{"formula": "CrNbHfN3", "sg": "No. 156", "xc": "MACE-MPA-0 (machine-learned potential)", "elastic stiffness constant C44 [GPa]": 132.2, "polycrystalline Poisson's ratio ν (Hill average)": 0.319, "speed of sound (longitudinal, polycrystalline) [km/s]": 6.469, "transverse elastic wave velocity in the polycrystal [km/s]": 3.338, "Debye temperature from elastic constants [K]": 512.2}
{"formula": "β-trigermanium tetranitride", "sg": "No. 176", "xc": "PBEsol", "elastic stiffness constant C44 [GPa]": 65.23}
{"formula": "GaTlSSe", "sg": "No. 156", "xc": "PBE+D3(BJ)", "elastic stiffness constant C44 [GPa]": 11.26, "polycrystalline Poisson's ratio ν (Hill average)": 0.266}
{"formula": "SnBeAs2", "sg": "No. 160", "xc": "BLYP+D3(BJ)", "remark": "doubtful", "elastic stiffness constant C44 [GPa]": 37.85, "polycrystalline Poisson's ratio ν (Hill average)": 0.304, "speed of sound (longitudinal, polycrystalline) [km/s]": 5.578, "transverse elastic wave velocity in the polycrystal [km/s]": 2.957, "Debye temperature from elastic constants [K]": 350.5}
{"formula": "ordered Ga0.2Al0.8P", "sg": "No. 119", "xc": "MACE-MPA-0 (machine-learned potential)", "elastic stiffness constant C44 [GPa]": 60.44, "polycrystalline Poisson's ratio ν (Hill average)": 0.296, "theoretical Vickers hardness (Hv, empirical model) [GPa]": 6.596, "speed of sound (longitudinal, polycrystalline) [km/s]": 7.525, "transverse elastic wave velocity in the polycrystal [km/s]": 4.050, "Debye temperature from elastic constants [K]": 490.0}
{"formula": "Cd8SeS3Te4", "sg": "P3m1", "xc": "Stillinger-Weber (force field)", "elastic stiffness constant C44 [GPa]": 24.79, "highest Γ-point phonon frequency of the simulation cell [cm^-1]": 341.9, "alloy formation enthalpy from the P3m1 parent compounds Cd2STe and Cd2SeTe [meV atom⁻¹]": 0.192, "polycrystalline Poisson's ratio ν (Hill average)": 0.275, "speed of sound (longitudinal, polycrystalline) [km/s]": 3.854, "transverse elastic wave velocity in the polycrystal [km/s]": 2.148}
{"formula": "Na3AsSe4", "sg": "No. 114", "xc": "PBEsol", "elastic stiffness constant C44 [GPa]": 5.54}
{"formula": "AlInNSb", "sg": "No. 156", "xc": "PET-OMAD-S (machine-learned potential)", "elastic stiffness constant C44 [GPa]": 14.53}
{"formula": "YScN2", "sg": "P4/mmm", "xc": "PET-OMat-S+D3(BJ) (machine-learned potential)", "elastic stiffness constant C44 [GPa]": 137.2}
{"formula": "ScAlO3", "sg": "R3c", "xc": "rigid-ion Morse (force field)", "elastic stiffness constant C44 [GPa]": 95.67, "polycrystalline Poisson's ratio ν (Hill average)": 0.285, "speed of sound (longitudinal, polycrystalline) [km/s]": 9.435, "transverse elastic wave velocity in the polycrystal [km/s]": 5.174, "Debye temperature from elastic constants [K]": 796.1, "measured": "ScAlO3 (perovskite, Pnma): longitudinal speed of sound = 10.08 km/s (isotropic aggregate value), transverse speed of sound = 5.72 km/s (isotropic aggregate value)"}
{"formula": "YSc7N8", "sg": "R-3m", "xc": "MACE-MPA-0 (machine-learned potential)", "elastic stiffness constant C44 [GPa]": 149.6, "polycrystalline Poisson's ratio ν (Hill average)": 0.170}
{"formula": "TaNbW3", "sg": "I4mm", "xc": "MACE-MPA-0 (machine-learned potential)", "elastic stiffness constant C44 [GPa]": 85.65}
{"formula": "CoAl2", "sg": "P-3m1", "xc": "MEAM (force field)", "remark": "doubtful: it relaxed to a cell whose proportions differ from the given one's by over 8%", "elastic stiffness constant C44 [GPa]": 93.47}
{"formula": "Nb3CN2", "sg": "No. 139", "xc": "PET-OMat-S (machine-learned potential)", "elastic stiffness constant C44 [GPa]": 100.1, "polycrystalline Poisson's ratio ν (Hill average)": 0.282}
{"formula": "AgIrLa2Sb2", "sg": "No. 160", "xc": "MACE-MPA-0 (machine-learned potential)", "elastic stiffness constant C44 [GPa]": 21.38, "polycrystalline Poisson's ratio ν (Hill average)": 0.338, "speed of sound (longitudinal, polycrystalline) [km/s]": 3.457, "transverse elastic wave velocity in the polycrystal [km/s]": 1.709, "Debye temperature from elastic constants [K]": 188.4}
{"formula": "Au2CuSn3", "sg": "P-3m1", "xc": "PET-MAD-S 1.6 (machine-learned potential)", "elastic stiffness constant C44 [GPa]": 23.56}
{"formula": "ordered In0.5Ga0.5Se", "sg": "No. 160", "xc": "PET-OMAD-S+D3(BJ) (machine-learned potential)", "elastic stiffness constant C44 [GPa]": 11.01}
{"formula": "ordered InP0.5Sb0.5", "sg": "No. 160", "xc": "PET-OMat-S (machine-learned potential)", "elastic stiffness constant C44 [GPa]": 16.96}
{"formula": "AlInO3", "sg": "No. 160", "xc": "MACE-MPA-0 (machine-learned potential)", "elastic stiffness constant C44 [GPa]": 102.5, "polycrystalline Poisson's ratio ν (Hill average)": 0.297, "speed of sound (longitudinal, polycrystalline) [km/s]": 7.186, "transverse elastic wave velocity in the polycrystal [km/s]": 3.860, "Debye temperature from elastic constants [K]": 573.1}
{"formula": "NbTaLiNaO6", "sg": "No. 146", "xc": "MACE-MPA-0+D3(BJ) (machine-learned potential)", "elastic stiffness constant C44 [GPa]": 60.82, "highest Γ-point phonon frequency of the simulation cell [cm^-1]": 911.8, "alloy formation enthalpy from the R3 parent compounds NaLiNb2O6 and NaLiTa2O6 [meV atom⁻¹]": -3.701, "polycrystalline Poisson's ratio ν (Hill average)": 0.252, "speed of sound (longitudinal, polycrystalline) [km/s]": 5.858, "transverse elastic wave velocity in the polycrystal [km/s]": 3.375}
{"formula": "Sn3WS8", "sg": "No. 166", "xc": "MACE-MPA-0 (machine-learned potential)", "elastic stiffness constant C44 [GPa]": 17.95, "polycrystalline Poisson's ratio ν (Hill average)": 0.242}
{"formula": "Al2NP", "sg": "No. 160", "xc": "PBE", "elastic stiffness constant C44 [GPa]": 53.06}
{"formula": "MgSb2O6", "sg": "P42/mnm", "xc": "SevenNet-l3i5 (machine-learned potential)", "elastic stiffness constant C44 [GPa]": 92.42, "polycrystalline Poisson's ratio ν (Hill average)": 0.259, "speed of sound (longitudinal, polycrystalline) [km/s]": 7.035, "transverse elastic wave velocity in the polycrystal [km/s]": 4.013, "Debye temperature from elastic constants [K]": 585.7}
{"formula": "Cd2AsCl", "sg": "P3m1", "xc": "PBE", "remark": "doubtful", "elastic stiffness constant C44 [GPa]": 5.34, "polycrystalline Poisson's ratio ν (Hill average)": 0.406, "speed of sound (longitudinal, polycrystalline) [km/s]": 2.650, "transverse elastic wave velocity in the polycrystal [km/s]": 1.056, "Debye temperature from elastic constants [K]": 113.6}
{"formula": "RhLaSb", "sg": "No. 189", "xc": "MACE-MPA-0 (machine-learned potential)", "elastic stiffness constant C44 [GPa]": 34.74, "highest Γ-point phonon frequency of the simulation cell [cm^-1]": 159.8, "polycrystalline Poisson's ratio ν (Hill average)": 0.353, "speed of sound (longitudinal, polycrystalline) [km/s]": 3.877, "transverse elastic wave velocity in the polycrystal [km/s]": 1.850, "Debye temperature from elastic constants [K]": 216.9, "measured": "RhLaSb (orthorhombic TiNiSi-type, Pnma): Debye temperature = 252 K (calorimetric, heat capacity)"}
{"formula": "SnTiSi8C10", "sg": "No. 160", "xc": "PBE", "remark": "doubtful", "elastic stiffness constant C44 [GPa]": 89.60, "polycrystalline Poisson's ratio ν (Hill average)": 0.224, "speed of sound (longitudinal, polycrystalline) [km/s]": 9.894, "transverse elastic wave velocity in the polycrystal [km/s]": 5.899, "Debye temperature from elastic constants [K]": 865.9}
{"formula": "Fe12SnPbBi2", "sg": "P-6m2", "xc": "PET-OMat-S (machine-learned potential)", "elastic stiffness constant C44 [GPa]": 51.05, "highest Γ-point phonon frequency of the simulation cell [cm^-1]": 249.5, "alloy formation enthalpy from the P-6m2 parent compounds Fe6SnBi and Fe6PbBi [meV atom⁻¹]": 2.578, "polycrystalline Poisson's ratio ν (Hill average)": 0.280, "speed of sound (longitudinal, polycrystalline) [km/s]": 3.768, "transverse elastic wave velocity in the polycrystal [km/s]": 2.083}
{"formula": "NiAgBaP2", "sg": "No. 119", "xc": "MACE-MPA-0 (machine-learned potential)", "remark": "doubtful: it relaxed to a cell whose proportions differ from the given one's by over 8%", "elastic stiffness constant C44 [GPa]": 23.57}
{"formula": "Al4GaAs3Sb2", "sg": "No. 160", "xc": "MACE-MPA-0 (machine-learned potential)", "elastic stiffness constant C44 [GPa]": 24.53}
{"formula": "ordered Hg0.5Zn0.5Se", "sg": "No. 186", "xc": "Stillinger-Weber (force field)", "elastic stiffness constant C44 [GPa]": 17.46, "polycrystalline Poisson's ratio ν (Hill average)": 0.331, "speed of sound (longitudinal, polycrystalline) [km/s]": 3.572, "transverse elastic wave velocity in the polycrystal [km/s]": 1.795, "Debye temperature from elastic constants [K]": 204.3}
{"formula": "ordered Hg0.5Cd0.5Te", "sg": "No. 122", "xc": "LDA", "remark": "doubtful: the k-mesh, or the interpolation on it, may be too coarse", "elastic stiffness constant C44 [GPa]": 17.34, "polycrystalline Poisson's ratio ν (Hill average)": 0.387, "speed of sound (longitudinal, polycrystalline) [km/s]": 3.036, "transverse elastic wave velocity in the polycrystal [km/s]": 1.304, "Debye temperature from elastic constants [K]": 136.1}
{"formula": "SnGe2SeTe2", "sg": "No. 156", "xc": "PET-MAD-S 1.6 (machine-learned potential)", "elastic stiffness constant C44 [GPa]": 29.78, "polycrystalline Poisson's ratio ν (Hill average)": 0.205, "speed of sound (longitudinal, polycrystalline) [km/s]": 3.100, "transverse elastic wave velocity in the polycrystal [km/s]": 1.889, "Debye temperature from elastic constants [K]": 204.0}